Formula  Space group  Case  Functional  Remark  Result  experiment
Ca₂TlGaN₂  P4mm  -  LDA  doubtful: the k-mesh, or the interpolation on it, may be too coarse  density of electronic states g(E) within roughly 0.2 eV on either side of the Fermi level 0.132 states/eV per atom  -
CsRbIrCl4Br2  I-4m2  +3.6% biaxial strain in the (001) plane  r²SCAN  -  density of electronic states g(E) within roughly 0.2 eV on either side of the Fermi level 0.566 states/eV per atom; spin polarisation in the vicinity of the Fermi level -96.17 %; maximum spin magnetic moment on a single atom 0.560 Bohr magnetons; strain-induced change in total energy 3.595 meV atom⁻¹; average in-plane stress (tensile positive) 0.549 GPa  -
BaMg₂La  Fm3̄m  on the lattice of CaMg2La  v2-sregTM  -  density of electronic states g(E) within roughly 0.2 eV on either side of the Fermi level 1.066 states/eV per atom; mean Fermi velocity ⟨v_F⟩ 3.518 10⁵ m/s  -
rock-salt YSb  Fm-3m  -  r²SCAN  -  density of electronic states g(E) within roughly 0.2 eV on either side of the Fermi level 0.110 states/eV per atom; VRH shear modulus G 39.78 GPa; Young's modulus (Voigt–Reuss–Hill average) 98.78 GPa; elastic stiffness constant C11 151.6 GPa; elastic stiffness constant C12 19.73 GPa; elastic stiffness constant C44 28.02 GPa  -
TiPdAu₆  C2/m  -  LDA  -  density of electronic states g(E) within roughly 0.2 eV on either side of the Fermi level 0.597 states/eV per atom  -
Ni₅LiP  P4/mmm  +4.5% uniaxial strain along [110]  HSE06  doubtful: the cells may be in different spin or electronic states, so their differences needn't come from the stated change  density of electronic states g(E) within roughly 0.2 eV on either side of the Fermi level 0.311 states/eV per atom; spin polarisation in the vicinity of the Fermi level -14.67 %; maximum spin magnetic moment on a single atom 0.947 Bohr magnetons; strain-induced change in total energy -6.052 meV atom⁻¹; uniaxial stress (tension positive) 7.127 GPa  -
Hf₃Ni₃Ge₂Si  P6̄2m  -  LDA  -  density of electronic states g(E) within roughly 0.2 eV on either side of the Fermi level 0.502 states/eV per atom  -
Ti₅IrGa₂  I4/mmm  -  optB88-vdW  -  density of electronic states g(E) within roughly 0.2 eV on either side of the Fermi level 0.712 states/eV per atom  -
L12 Fe₃Ge  -  -  LDA  -  density of electronic states g(E) within roughly 0.2 eV on either side of the Fermi level 0.907 states/eV per atom; mean Fermi velocity ⟨v_F⟩ 2.243 10⁵ m/s; spin polarisation in the vicinity of the Fermi level -66.19 %; maximum spin magnetic moment on a single atom 2.098 Bohr magnetons  ordered moment = 2.2 μB (for Fe, by magnetisation measurements)
Cr₅Pb  Cmmm  -  r²SCAN  -  density of electronic states g(E) within roughly 0.2 eV on either side of the Fermi level 0.604 states/eV per atom  -
Cu₃AsSe₄  P4̄3m  -  r²SCAN  -  density of electronic states g(E) within roughly 0.2 eV on either side of the Fermi level 0.371 states/eV per atom  -
MoCo₃  P4/mmm  -  PBEsol  doubtful  density of electronic states g(E) within roughly 0.2 eV on either side of the Fermi level 1.097 states/eV per atom  -
SnGeSe4  C2/m  on the lattice of SnPtSe4  rev-vdW-DF2  -  density of electronic states g(E) within roughly 0.2 eV on either side of the Fermi level 0.401 states/eV per atom  -
TaPd  P4/nmm  +3% biaxial strain in the (001) plane  HSE06  -  density of electronic states g(E) within roughly 0.2 eV on either side of the Fermi level 0.344 states/eV per atom; mean Fermi velocity ⟨v_F⟩ 6.870 10⁵ m/s  -
WRhNi2  P4/mmm  -  r²SCAN  -  density of electronic states g(E) within roughly 0.2 eV on either side of the Fermi level 1.277 states/eV per atom; mean Fermi velocity ⟨v_F⟩ 2.232 10⁵ m/s; VRH shear modulus G 90.86 GPa; Young's modulus (Voigt–Reuss–Hill average) 245.8 GPa; elastic stiffness constant C11 401.0 GPa; elastic stiffness constant C12 222.0 GPa  -
Mg₃Sc₂Co₂  C2/m  on the lattice of Mg3Y2Co2  r²SCAN  -  density of electronic states g(E) within roughly 0.2 eV on either side of the Fermi level 0.596 states/eV per atom  -